Computed values

Calculations on a Bi dopant on a Mn site in orthorhombic MgMnHfSe4 (space group Imma) (substitution level 1/4) with PET-OMat-S (machine-learned potential) yield a substitution energy of 0.62 eV.
Calculations on a (100) film of LaVO3 (about 8 Å thick, with Se for the outermost O) with hybrid DFT (HSE06) yield an ionization potential of 6.71 eV.
Calculations on the (010) surface of CsK2Br3 (space group Immm) (13.7 Å film) with DFT (PBEsol) yield a calculated smallest direct gap of 4.315 eV.
With r2SCAN+SOC, we obtain for rhombohedral Ti2GaC (space group R-3m) a formation energy of -0.86 eV/atom.
Calculations on Cu2Al3 (space group Fmmm) with HISS yield a density of states within about 0.4 eV of the Fermi level of 0.271 states/eV per atom.
Calculations on BaMgF4 (space group Cmc21) with DFT (LDA) yield a calculated band gap of 6.65 eV. In experiments on it, the optical gap is 9.5 eV (absorption onset from transmission and excitation spectra).
Calculations on hexagonal FePtNi6 (space group P-6m2) with DFT (PBEsol) yield a lattice constant a of 5.027 Å, a lattice constant c of 4.089 Å, a density of 11.19 g/cm³, a mean distance to the nearest neighbour of 2.486 Å and a mean distance from Ni to its 12 nearest neighbours of 2.508 Å.
Calculations on the (100) tetragonal NpAu2Si2 surface (space group I4/mmm) (4.2 Å thick film) with DFT (PBEsol) yield a work function of 4.34 eV.